Simulation summary

With rVV10, we obtain for the (001) surface of rutile MgF2 (P42/mnm) (10.7 Å film) a computed Eg^dir of 5.809 eV. In the lab, bulk MgF2 (P42/mnm) shows an optical gap of 11.8 eV (single crystal).
With PBE+D3, we obtain for monoclinic ClKO3 a computed Eg^dir of 5.085 eV. In experiments on ClKO3 (P21/m), the band gap is 8.0 eV (reflection and photoemission yield spectra).
Calculations on the (010) face of Ge2Sc2SeTe4 (Cm) (11.5 Å film) with r²SCAN yield a computed Eg^dir of 1.442 eV.
Calculations on the (010) face of CaF4Pb (P2_1/m) (7.5 Å film) with HSE06@PBE yield a computed Eg^dir of 6.192 eV.